Computed values

formula; symmetry; case; method; remark; average volume per atom [Å^3/atom]; experimental value
Li3Zn; Fm-3m; -; MACE-MPA-0 (machine-learned potential); -; 16.7; -
tetragonal Ag2Rh5; No. 139; -; HSE06 hybrid DFT; -; 14.6; -
Nb2MoAl; Ama2; -; PET-MAD-S 1.6 (machine-learned potential); -; 16.7; -
tetragonal La2PSb; No. 123; -; HSE06 hybrid DFT; -; 31.4; -
SnSi3; P3m1; at 4 GPa; GGA-PBEsol; -; 22.1; -
rhombohedral VSn2Se6; No. 148; -; r²SCAN+D3(BJ); "not the ground state; doubtful"; 24.2; -
Hf2PtNiGe2; P-4m2; -; r2SCAN meta-GGA; -; 17.9; -
rhombohedral YScAsTe; No. 160; -; HISS; -; 24.7; -
CO2; Pa-3; -; HSE06+D3; doubtful: two programs disagree under rVV10; 15.1; volume 14.82 Å³/atom (150 K, diffraction)
cubic IrPdCuGa; No. 216; (001)-plane biaxial strain: -1%; rev-vdW-DF2; -; 13.7; -
AuGeAs2; C2/m; -; AM05; -; 19.5; -
orthorhombic Ta3W6NbCo2; No. 71; -; r2SCAN meta-GGA; -; 15.8; -
monoclinic LuScAu2O6; No. 10; (100)-plane biaxial strain: +1.5%; HISS; -; 13.5; -
Ga2Al3N3P2; R3m; at 2.5 GPa; HSE06 hybrid DFT; -; 13.9; -
cubic Be4TeO3; No. 215; -; rMS-RPBEl; -; 10.7; -
orthorhombic Sc2ZrPd3; No. 71; -; PET-OMat-S (machine-learned potential); -; 19.2; -